Calculated properties

Crystal & Symmetry & System & expt. & Theory & Result \\
\hline
Mg₃ZnS₄ & P4̄3m, cubic & start: r²SCAN & - & G0W0 from r2SCAN & minimum over k of E_c(k) − E_v(k) in r2SCAN-based G0W0 4.95 eV; offset of the smallest direct gap above the band gap in G0W0 starting from r2SCAN 0.00 eV \\
Li2CuGaAs2 & I-42d & - & - & DFT-HSE06 & calculated smallest direct band-gap energy E_g,dir 1.01 eV \\
TaReCo2B2 & Pmn21 & no spin & - & DFT-r2SCAN & shear elastic modulus 195 GPa; Young's modulus 491 GPa \\
AcRu₄Sb₁₂ & Im3̄, cubic & - & - & DFT-r2SCAN & calculated energy gap 0.00 eV \\
MgNiTc₂O₆ & R32, rhombohedral & - & - & r2SCAN+U & heat of formation -1.90 eV/atom \\
Tl₂AgAuTe₄ & I4̄2m, tetragonal & - & - & HSEsol & calculated energy gap 0.28 eV \\
BaZnGa & P6₃/mmc, hexagonal & - & - & DFT-r2SCAN & density 5.26 g/cc; ΔE vs. competing phases 46 meV/atom; E_coh 2.49 eV/atom; density of states at the Fermi level 0.81 per eV per atom \\
KAu3S2 & R-3m & - & - & r2SCAN+rVV10 & heat of formation -0.38 eV/atom \\
Hg₂BrCl & I4mm, tetragonal & - & - & G0W0 from r2SCAN (with r2SCAN's spin-orbit coupling added) & calculated spin-orbit-corrected G0W0 minimum direct gap 4.28 eV; calculated G₀W₀+SOC gap difference E_g(direct) − E_g(fundamental) 0.68 eV \\
Pb₆Mg₂Ge₁₁O₃₀ & R3̄, rhombohedral & - & - & r2SCAN+rVV10 & heat of formation -1.83 eV/atom \\
CsFeBr₄ & Pnma, orthorhombic & - & volume = 36.72 Å³/atom (299 K, diffraction) & r2SCAN+U+rVV10 & mean atomic volume 36.6 Å³/atom \\
SrCa4O5 & R-3m & - & - & DFT-HSE06 & magnetic moment 0.00 μB/atom \\
Cu₃MnCr₄O₁₂ & Im3̄, cubic & - & - & DFT-r2SCAN & heat of formation -1.69 eV/atom \\
CsLiCd2Te3 & Pmm2 & - & - & DFT-HSE06 & calculated energy gap 1.54 eV \\
EuNi₄Au & F4̄3m, cubic & - & - & DFT-r2SCAN & density 11.31 g/cc; ΔE vs. competing phases 164 meV/atom; E_coh 4.16 eV/atom; density of states at the Fermi level 1.43 per eV per atom \\
(PBrCl₂)(POBr₃) & P1̄, triclinic & - & - & r2SCAN+D4 & heat of formation -0.78 eV/atom \\
KCuAsO₄ & Cc, monoclinic & element: K & - & DFT-r2SCAN & average binding energy of the K atoms 4.54 eV/atom; average voltage for complete potassium deintercalation 4.54 V; volume expansion on K insertion, relative to the empty host 34.1 %; energy above competing phases after complete K removal 117 meV/atom; average deinsertion voltage V_av (100% of K removed) 4.54 V \\
As2TeSeS & P1 & - & - & r2SCAN+D4 & interlayer sliding barrier 2.82 meV/Å²; interlayer sliding barrier (at the harder gap if there are two) 2.82 meV/Å² \\
Sr₂Mn₂O₅ & Pbam, orthorhombic & - & - & r2SCAN+U+rVV10 fit to orders & magnon bandwidth from energy mapping 104 meV; Weiss temperature θ from a fit to spin-configuration energies 27 K; spin-wave velocity (total-energy mapping) 17.5 km s⁻¹ \\
Li₂SiAs₂ & I4̄2d, tetragonal & - & - & r2SCAN+rVV10 & density 3.27 g/cc; ΔE vs. competing phases 37 meV/atom; E_coh 3.33 eV/atom \\
Rb₄ZnO₃ & P1̄, triclinic & - & - & DFT-PBE & heat of formation -1.17 eV/atom \\
MgFeCrO₄ & P4₁22, tetragonal & - & - & DFT-r2SCAN & magnetic moment 0.29 μB/atom \\
LiTlO₂ & I4₁/amd, tetragonal & - & - & a search for the first decomposition (r2SCAN), in part estimated by learned potentials & first-step weight loss due to O₂ release 3.9 % \\
AuZn & P63/mmc & - & - & DFT-PBE & magnetic moment 0.00 μB/atom \\